First-principles data

* Ca-Y-Co-Ni compound Ca3YCo2Ni6 in R3m: the learned potential PET-OMATPES, at its own relaxed structure and not DFT's V_0 (MLIP-relaxed structure) 15.34 Å3/atom, formation energy ΔE_f with structures relaxed and evaluated by a machine-learned interatomic potential -0.114 eV atom⁻¹, energy relative to competing phases from a machine-learning potential at its own optimized geometries 66 meV/atom
* zinc vanadium oxide (ZnV2O6) in I4/mmm: the learned potential PET-OMATPES, at its own relaxed structure and not DFT's V_0 (MLIP-relaxed structure) 27.29 Å3/atom, formation energy ΔE_f with structures relaxed and evaluated by a machine-learned interatomic potential -2.229 eV atom⁻¹, energy relative to competing phases from a machine-learning potential at its own optimized geometries 43 meV/atom; vs observed: ZnV2O6 (C2): volume 11.07 Å³/atom (diffraction)
* lithium manganese fluoride (LiMnF4) in P1: the learned potential PET-OMATPES, at its own relaxed structure and not DFT's V_0 (MLIP-relaxed structure) 17.90 Å3/atom, formation energy ΔE_f with structures relaxed and evaluated by a machine-learned interatomic potential -2.905 eV atom⁻¹, energy relative to competing phases from a machine-learning potential at its own optimized geometries 103 meV/atom
* Dy-Rh-Cd compound Dy2RhCd in Fm-3m: the learned potential PET-OMat, at its own relaxed structure and not DFT's V_0 (MLIP-relaxed structure) 22.80 Å3/atom, formation energy ΔE_f with structures relaxed and evaluated by a machine-learned interatomic potential -0.525 eV atom⁻¹, energy relative to competing phases from a machine-learning potential at its own optimized geometries 93 meV/atom
* Pa3TiSb5 in P63/mcm: the learned potential PET-MAD, at its own relaxed structure and not DFT's V_0 (MLIP-relaxed structure) 24.68 Å3/atom, formation energy ΔE_f with structures relaxed and evaluated by a machine-learned interatomic potential -0.758 eV atom⁻¹, energy relative to competing phases from a machine-learning potential at its own optimized geometries -37 meV/atom
* Ca2FeTaO6 in R-3: the learned potential PET-OMATPES, at its own relaxed structure and not DFT's V_0 (MLIP-relaxed structure) 11.38 Å3/atom, formation energy ΔE_f with structures relaxed and evaluated by a machine-learned interatomic potential -2.923 eV atom⁻¹, energy relative to competing phases from a machine-learning potential at its own optimized geometries 17 meV/atom
* Sr3CoO4Cl2 in R3: the learned potential PET-OMATPES, at its own relaxed structure and not DFT's V_0 (MLIP-relaxed structure) 18.93 Å3/atom, formation energy ΔE_f with structures relaxed and evaluated by a machine-learned interatomic potential -2.344 eV atom⁻¹, energy relative to competing phases from a machine-learning potential at its own optimized geometries 123 meV/atom
* rubidium scandium rhenium hydride (Rb2ScReH6) in Fm-3m: the learned potential PET-MAD, at its own relaxed structure and not DFT's V_0 (MLIP-relaxed structure) 12.91 Å3/atom, formation energy ΔE_f with structures relaxed and evaluated by a machine-learned interatomic potential 0.027 eV atom⁻¹, energy relative to competing phases from a machine-learning potential at its own optimized geometries 454 meV/atom
* potassium uranium nitride (K3UN3) in Amm2: the learned potential PET-OMATPES, at its own relaxed structure and not DFT's V_0 (MLIP-relaxed structure) 22.17 Å3/atom, formation energy ΔE_f with structures relaxed and evaluated by a machine-learned interatomic potential -0.547 eV atom⁻¹, energy relative to competing phases from a machine-learning potential at its own optimized geometries 176 meV/atom
* lutetium cobalt ruthenium oxide (Lu2CoRuO6) in P21/m: the learned potential PET-OMATPES, at its own relaxed structure and not DFT's V_0 (MLIP-relaxed structure) 10.47 Å3/atom, formation energy ΔE_f with structures relaxed and evaluated by a machine-learned interatomic potential -2.583 eV atom⁻¹, energy relative to competing phases from a machine-learning potential at its own optimized geometries 38 meV/atom
* Na2MnN in P4/nmm: the learned potential PET-OMATPES, at its own relaxed structure and not DFT's V_0 (MLIP-relaxed structure) 22.77 Å3/atom, formation energy ΔE_f with structures relaxed and evaluated by a machine-learned interatomic potential -0.181 eV atom⁻¹, energy relative to competing phases from a machine-learning potential at its own optimized geometries 116 meV/atom
* titanium tantalum rhenium telluride (TiTa4ReTe4) in C2/m: the learned potential PET-MAD, at its own relaxed structure and not DFT's V_0 (MLIP-relaxed structure) 23.13 Å3/atom, formation energy ΔE_f with structures relaxed and evaluated by a machine-learned interatomic potential -0.395 eV atom⁻¹, energy relative to competing phases from a machine-learning potential at its own optimized geometries 96 meV/atom
* BeCoSiO4 in I212121: the learned potential PET-OMATPES, at its own relaxed structure and not DFT's V_0 (MLIP-relaxed structure) 9.42 Å3/atom, formation energy ΔE_f with structures relaxed and evaluated by a machine-learned interatomic potential -2.395 eV atom⁻¹, energy relative to competing phases from a machine-learning potential at its own optimized geometries 87 meV/atom
* strontium nickel antimonide (SrNi3Sb2) in P6/mmm: the learned potential PET-OMATPES, at its own relaxed structure and not DFT's V_0 (MLIP-relaxed structure) 18.97 Å3/atom, formation energy ΔE_f with structures relaxed and evaluated by a machine-learned interatomic potential -0.282 eV atom⁻¹, energy relative to competing phases from a machine-learning potential at its own optimized geometries 197 meV/atom
* lithium nickel selenide (LiNi3Se3) in Pmmn: the learned potential PET-OMATPES, at its own relaxed structure and not DFT's V_0 (MLIP-relaxed structure) 17.55 Å3/atom, formation energy ΔE_f with structures relaxed and evaluated by a machine-learned interatomic potential -0.449 eV atom⁻¹, energy relative to competing phases from a machine-learning potential at its own optimized geometries 102 meV/atom
* potassium silver fluoride (KAg6F3) in R-3m: the learned potential PET-MAD, at its own relaxed structure and not DFT's V_0 (MLIP-relaxed structure) 17.99 Å3/atom, formation energy ΔE_f with structures relaxed and evaluated by a machine-learned interatomic potential -1.061 eV atom⁻¹, energy relative to competing phases from a machine-learning potential at its own optimized geometries 40 meV/atom
* LiV2SiO6 in C2: the learned potential PET-OMATPES, at its own relaxed structure and not DFT's V_0 (MLIP-relaxed structure) 10.87 Å3/atom, formation energy ΔE_f with structures relaxed and evaluated by a machine-learned interatomic potential -2.659 eV atom⁻¹, energy relative to competing phases from a machine-learning potential at its own optimized geometries 62 meV/atom
* BiCrIrO6 in P-31c: the learned potential PET-OMATPES, at its own relaxed structure and not DFT's V_0 (MLIP-relaxed structure) 12.22 Å3/atom, formation energy ΔE_f with structures relaxed and evaluated by a machine-learned interatomic potential -1.392 eV atom⁻¹, energy relative to competing phases from a machine-learning potential at its own optimized geometries 61 meV/atom
* LiBaFeSe3 in C2/m: the learned potential PET-OMATPES, at its own relaxed structure and not DFT's V_0 (MLIP-relaxed structure) 26.07 Å3/atom, formation energy ΔE_f with structures relaxed and evaluated by a machine-learned interatomic potential -1.295 eV atom⁻¹, energy relative to competing phases from a machine-learning potential at its own optimized geometries -6 meV/atom
* titanium nickel aluminum silicide (Ti3NiAl3Si2) in P-62m: the learned potential PET-OMATPES, at its own relaxed structure and not DFT's V_0 (MLIP-relaxed structure) 14.47 Å3/atom, formation energy ΔE_f with structures relaxed and evaluated by a machine-learned interatomic potential -0.608 eV atom⁻¹, energy relative to competing phases from a machine-learning potential at its own optimized geometries 78 meV/atom
* scandium beryllium germanide (Sc6Be16Ge7) in P-6: the learned potential PET-MAD, at its own relaxed structure and not DFT's V_0 (MLIP-relaxed structure) 12.91 Å3/atom, formation energy ΔE_f with structures relaxed and evaluated by a machine-learned interatomic potential -0.377 eV atom⁻¹, energy relative to competing phases from a machine-learning potential at its own optimized geometries 65 meV/atom
* RbCr2NSe2 in P4/mmm: the learned potential PET-OMATPES, at its own relaxed structure and not DFT's V_0 (MLIP-relaxed structure) 20.06 Å3/atom, formation energy ΔE_f with structures relaxed and evaluated by a machine-learned interatomic potential -0.954 eV atom⁻¹, energy relative to competing phases from a machine-learning potential at its own optimized geometries 108 meV/atom
* CrGeF7 in C2/c: the learned potential PET-OMATPES, at its own relaxed structure and not DFT's V_0 (MLIP-relaxed structure) 15.29 Å3/atom, formation energy ΔE_f with structures relaxed and evaluated by a machine-learned interatomic potential -2.736 eV atom⁻¹, energy relative to competing phases from a machine-learning potential at its own optimized geometries 55 meV/atom
* La-W-Co compound La2W2Co15 in R-3m: the learned potential PET-OMATPES, at its own relaxed structure and not DFT's V_0 (MLIP-relaxed structure) 13.51 Å3/atom, formation energy ΔE_f with structures relaxed and evaluated by a machine-learned interatomic potential 0.054 eV atom⁻¹, energy relative to competing phases from a machine-learning potential at its own optimized geometries 91 meV/atom
* CaFeO2Br in P4mm: the learned potential PET-OMATPES, at its own relaxed structure and not DFT's V_0 (MLIP-relaxed structure) 17.27 Å3/atom, formation energy ΔE_f with structures relaxed and evaluated by a machine-learned interatomic potential -2.043 eV atom⁻¹, energy relative to competing phases from a machine-learning potential at its own optimized geometries 127 meV/atom
* ThHfP2 in R-3m: the learned potential PET-MAD, at its own relaxed structure and not DFT's V_0 (MLIP-relaxed structure) 21.27 Å3/atom, formation energy ΔE_f with structures relaxed and evaluated by a machine-learned interatomic potential -1.502 eV atom⁻¹, energy relative to competing phases from a machine-learning potential at its own optimized geometries 72 meV/atom
* lithium vanadium oxide (LiV2O5) in P4/nmm: the learned potential PET-OMATPES, at its own relaxed structure and not DFT's V_0 (MLIP-relaxed structure) 13.18 Å3/atom, formation energy ΔE_f with structures relaxed and evaluated by a machine-learned interatomic potential -2.479 eV atom⁻¹, energy relative to competing phases from a machine-learning potential at its own optimized geometries 58 meV/atom; vs observed: LiV2O5 (Cmcm): volume 12.53 Å³/atom (diffraction)
* sodium lanthanum nickel oxide (NaLa4NiO8) in C2/m: the learned potential PET-OMATPES, at its own relaxed structure and not DFT's V_0 (MLIP-relaxed structure) 13.81 Å3/atom, formation energy ΔE_f with structures relaxed and evaluated by a machine-learned interatomic potential -3.025 eV atom⁻¹, energy relative to competing phases from a machine-learning potential at its own optimized geometries 27 meV/atom
* barium mercury carbide (Ba2HgC2) in I4/mmm: the learned potential PET-MAD, at its own relaxed structure and not DFT's V_0 (MLIP-relaxed structure) 25.77 Å3/atom, formation energy ΔE_f with structures relaxed and evaluated by a machine-learned interatomic potential 0.026 eV atom⁻¹, energy relative to competing phases from a machine-learning potential at its own optimized geometries 347 meV/atom
* thorium osmium nitride (Th2OsN4) in I4/mmm: the learned potential PET-MAD, at its own relaxed structure and not DFT's V_0 (MLIP-relaxed structure) 14.26 Å3/atom, formation energy ΔE_f with structures relaxed and evaluated by a machine-learned interatomic potential -1.233 eV atom⁻¹, energy relative to competing phases from a machine-learning potential at its own optimized geometries 12 meV/atom
* LiLuCo4 in F-43m: the learned potential PET-OMATPES, at its own relaxed structure and not DFT's V_0 (MLIP-relaxed structure) 13.59 Å3/atom, formation energy ΔE_f with structures relaxed and evaluated by a machine-learned interatomic potential -0.098 eV atom⁻¹, energy relative to competing phases from a machine-learning potential at its own optimized geometries 45 meV/atom
* yttrium iron oxide (Y3Fe4O12) in Pm: the learned potential PET-OMATPES, at its own relaxed structure and not DFT's V_0 (MLIP-relaxed structure) 11.12 Å3/atom, formation energy ΔE_f with structures relaxed and evaluated by a machine-learned interatomic potential -2.392 eV atom⁻¹, energy relative to competing phases from a machine-learning potential at its own optimized geometries 47 meV/atom